DFT results

HISS predicts that NiO [Fm-3m] (on the r2SCAN+U structure) has a computed bandgap of 5.7 eV. Experiment gives it an optical gap of 3.8 eV (at an unstated temperature, by optical reflectance).
HSE06+D3 gives 1T-SnSe₂ a formation energy per atom of -0.4 eV atom⁻¹. As measured, it has a formation enthalpy of -124.7 kJ/mol, or -0.4308 eV/atom (298 K).
vdW-DF2 gives Zn₂In₂S₅ [R3m] a formation energy per atom of -0.7 eV atom⁻¹.
HLE17 predicts that Zn2Mo3O8 [P63mc] (on the r2SCAN+U structure) has a computed smallest valence-to-conduction band separation at the same k-point of 1.81 eV. As measured, it has a smallest direct gap of 1.9 eV (single crystal, photoelectrochemical photocurrent spectrum).
vdW-DF3-opt2 gives Na₃Si₁₇ [Fd-3m] a lattice parameter a of 14.745 Å. When it is measured, a = 14.712 Å (clathrate-II, 300 K, synchrotron powder XRD).
vdW-DF2 predicts that delta-MoN [P6₃mc] has a formation energy per atom of -0.3 eV atom⁻¹. Experimentally, MoN (phase not stated) has a formation enthalpy of -17 kcal/mol.
RPBE gives BaMn₂P₂ [I4/mmm] a v_L of 4.39 km/s, a transverse sound speed c_T of 2.64 km/s and a T_D of 312 K. Measurements on it find a Debye temperature of 348 K (ThCr2Si2-type tetragonal, single crystal, calorimetric, low-temperature heat capacity).
B3LYP gives Tl2Te3 [Cc] (remark: it relaxed far from the starting structure) a computed bandgap of 1.7 eV. In the lab, Tl2Te3 (C2/c) shows a band gap of 0.7 eV.
r2SCAN0 predicts that hcp Tm (remark: 4f moments left out) has a net magnetic moment μ of 0.7 μ_B/atom. When it is measured, the saturation moment per atom is 7.14 μB (extrapolated to 0 K).
LAK gives weissbergite (TlSbS₂) [P-1] (remark: it relaxed far from the starting structure) a lattice parameter a of 6.386 Å, a b lattice parameter of 6.995 Å, a cell parameter along the c axis of 12.243 Å, an α of 104.37 °, a β angle of 96.01 ° and a γ of 108.22 °. Experiment gives it a = 6.123, b = 6.293, c = 11.838 Å (on the paper's own axes).
r2SCAN0 predicts that alpha-Mg₃Bi₂ [P-3m1] has an atomic volume of 27 Å³ per atom.
r2SCAN0 predicts that infinite-layer LaNiO₂ has a bulk modulus B of 163 GPa.
BEEF-vdW gives Pd [Fm-3m] a v_L of 4.31 km/s, a transverse sound speed c_T of 2.05 km/s and a T_D of 269 K. When it is measured, the longitudinal speed of sound is 4540 m/s (fcc, 293 K), the transverse speed of sound is 1.9 km/s (fcc) and the Debye temperature is 275 K (fcc, calorimetric, approximate).
r2SCAN gives red lead (Pb₃O₄) a computed smallest valence-to-conduction band separation at the same k-point of 1.60 eV.
PBEsol+U gives Y3Fe5O12 [Ia-3d] (remark: on the crystal relaxed again in that, with a U of 3.5 eV on Fe) an ion-clamped dielectric constant of 5.88. Experiment gives Y3Fe5O12 (Ia-3d) an electronic permittivity of 4.84 (garnet).
B3LYP gives A15 Ti₃Ir a net magnetic moment μ of 0.4 μ_B/atom.
PBEsol gives SrGa2S4 [Fddd] a lattice parameter a of 12.147 Å, a b lattice parameter of 20.381 Å and a cell parameter along the c axis of 20.757 Å. In the lab, it shows a = 12.222, b = 20.501, c = 20.843 Å (orthorhombic layered, single crystal, 293 K, Fddd setting, single-crystal XRD, on the paper's own axes).
r2SCAN, corrected for spin-orbit coupling gives orthorhombic perovskite SrHfO₃ [Pnma] a formation energy per atom of -3.6 eV atom⁻¹. In experiments on it, the formation enthalpy is -426.26 kcal/mol (298 K).
HSEsol gives delafossite LaCuO2 [R-3m] a computed smallest valence-to-conduction band separation at the same k-point of 3.92 eV.
rVV10 gives RbCoF3 [Pm-3m] (remark: the highest polar mode's) a Γ-point TO mode frequency of 374 cm⁻¹.
HSE06 predicts that K₂SiO₃ [P2₁/c] (remark: it relaxed far from the starting structure) has a formation energy per atom of -2.4 eV atom⁻¹. Experiment gives K2SiO3 (phase not stated) a formation enthalpy of -372.5 kcal/mol (298 K).
vdW-DF-cx gives K3SmAs2S8 [C2/c] a formation energy per atom of -1.0 eV atom⁻¹.
revTPSS predicts that Na2B8O13 [P21/c] has a lattice parameter a of 8.586 Å, a b lattice parameter of 18.020 Å, a cell parameter along the c axis of 6.599 Å and a β angle of 94.29 °.
r2SCAN+rVV10 gives γ-Ni₃₁Si₁₂ a bulk modulus B of 230 GPa.